crystal	symmetry	case	experimental value	functional	theoretical band gap [eV]
Ba₂ZrTiO₆	P4mm, tetragonal	-3% biaxial strain in the (110) plane, other dimensions held	unstrained Ba2ZrTiO6 (alloy, Pm-3m): band gap = 3.3 eV (diffuse reflectance)	HSEsol	4.00
MgZn₂O₃	C2/m, monoclinic	-	MgZn2O3 (alloy, P63mc): band gap = 3.99 eV (film, optical transmission)	LDA	1.76
RbYMo₂O₆	P4/mmm, tetragonal	-	-	HSE06	0.00
Mo2SSe2Te	P3m1	P3m1 order with 8% unlike pairs	-	rev-vdW-DF2	0.53
Al₃SbAs₂	P3m1, trigonal	-4.5% biaxial strain in the (0001) plane	-	B3PW91	1.23
RuCo₆Ni	Pm, monoclinic	-0.75% uniaxial strain along [001]	-	GGA-PBEsol	0.00
MgZnO₂	Pmmn, orthorhombic	-	Mg0.5Zn0.5O (alloy): band gap = 4.5 eV (film)	HSE06@PBE	3.67
SiGe	Cm, monoclinic	-	Si0.5Ge0.5 (alloy, amorphous): optical gap = 1.45 eV (film, hydrogenated a-Si,Ge:H, about 50 at.% Ge, glow discharge, Tauc plot)	GGA-PBEsol	0.39
AgYF₂I₂	R3m, rhombohedral	-	-	PBE0	2.55
cadmium indium selenide	Fmm2, orthorhombic	-	CdIn2Se4 (phase not stated): band gap = 1.55 eV (298 K)	PBE+D3(BJ)	0.75
PdPtSi	P-62m	on the lattice of PdNiSi	-	vdW-DF	0.00
tetragonal barium tetrafluorostannate	-	-0.8% biaxial strain in the (001) plane	-	HSE06	4.54
SnGeO₂	P4/nmm, tetragonal	+1.6% biaxial strain in the (001) plane, other dimensions held	-	HSE06@PBE	1.79
2H-zinc sulfide	-	-	band gap = 3.91 eV (2H, 2 K, gap at Gamma)	GW (G0W0@PBE)	3.40
TiZrO4	Cmmm	-	TiZrO4 (alloy, Pbcn): band gap = 3.65 eV (diffuse reflectance at room temperature)	PW91	2.02
Fe2Co3PdNi2	Pmm2	+1.2% shear strain between [001] and [010]	-	GGA-PBE	0.00